DFT results

hexagonal delafossite YCuO2 / HSE06 / calculated Eg: 4.00 eV [expt.: YCuO2 (phase not stated): optical gap 3.5 eV]
wolframite-type InNbO4, -0.8% strain applied along the [100] axis / r2SCAN (remark: doubtful) / average electron effective mass: 1.18 m0
HfPdHg2 in P4/mmm / AM05 (remark: doubtful) / average vF: 4.350 10⁵ m/s
orthorhombic SiS2 in Ibam, -1% strain applied along the [001] axis / MACE-MPA-0+D3(BJ) (machine-learned potential) / volume: 24.0 Å3/atom [expt.: unstrained SiS2 (Ibam): volume 24.96 Å³/atom (diffraction)]
RhCo4Ni in P3m1 / MACE-MPA-0 (machine-learned potential) / ΔEf: 0.05 eV per atom
Rb2CaSe2O8 in R-3m, -2.25% biaxial strain parallel to (0001) / vdW-DF-C09 / calculated Eg: 3.90 eV
PdCu in Pnma / MEAM (force field) / ΔE relative to the CsCl-type structure: 2.56 meV/atom
BeMg3S2Se2 in R3m / evGW@r2SCAN / calculated Eg: 5.03 eV
Fe2Si in P-3m1, +1.6% uniaxial strain along [0001], other dimensions held / OFR2 / magnetic moment: 0.67 μB/atom
MgCd2Sn2O5 in Cm / PBEsol (remark: doubtful) / length of lattice vector a: 12.30 Å
Ti2BiAs in R-3m / r2SCAN+rVV10 / ΔEf: -0.59 eV per atom
Na3Mn2BiO6 in C2/m, pressurized to 5 GPa / r2SCAN-L / calculated smallest valence-to-conduction band gap at the same k-point: 1.309 eV
CdHg3ZnSe5 in Imm2 / HSE06 / calculated Eg: 0.53 eV
Sn2S3Se in Cm / HSE06@PBE / calculated Eg: 1.78 eV
Sr2Ca2AsBiO in I4mm, (110) plane strained biaxially by +3%, remaining dimensions unchanged / r2SCAN / average nearest-neighbour interatomic distance: 2.811 Å / shortest Sr–neighbor distance in the first coordination shell: 2.531 Å / distance from Sr to its farthest first-shell neighbor: 3.534 Å
InGa5P2As4 in Pm, (001) plane strained biaxially by +2.4%, remaining dimensions unchanged / r2SCAN / hole effective mass mh* harmonically averaged over directions: 0.120 m0 / ΔE vs. the undeformed cell: 14.21 meV/atom / half-trace of the in-plane stress tensor (compression negative): 3.934 GPa